Formula	Space group	Case	Functional	Calculated minimum direct band gap [eV]	measured
delta-CsPbI3	-	-	PBE0@PBE	3.888	-
Cd2HgSTe2	Imm2	-1.6% uniaxial strain along [001]	hybrid DFT (HSE06)	0.706	-
GeSi2N4	Pm	-	DFT-PBE	3.881	-
ordered Ge0.2Si0.8	R3m	biaxially strained by -0.75% in the (0001) plane	DFT-PBEsol	1.329	-
RbInS2	I4/mcm	-	DFT (r2SCAN)	2.720	-
GeC	P3m1	-	DFT (LDA)	3.494	-
AlBNP	P-6m2	biaxially strained by +0.75% in the (0001) plane	HSE06@PBE	1.548	-
MgZnO2	P3m1	-	GW (G0W0 from PBE)	3.445	MgZnO2 (alloy, P63mc): band gap = 4.5 eV (film)
ordered In0.5Al0.5Sb	P-4m2	external pressure of 4 GPa	GW (G0W0 from LDA)	1.431	-
wurtzite AlAs	P63mc	+1.2% biaxial strain in the (10-10) plane	GW (G0W0 from PBE)	2.390	unstrained AlAs (F-43m): smallest direct gap = 3.0 eV (approximate)
Ba2InSbSe5	Cmc2_1	-	HSE06@PBE	1.951	-
altaite (PbTe)	-	biaxially strained by +2% in the (001) plane	DFT (LDA)	0.603	unstrained PbTe (rocksalt, Fm-3m): smallest direct gap = 0.32 eV (300 K, direct)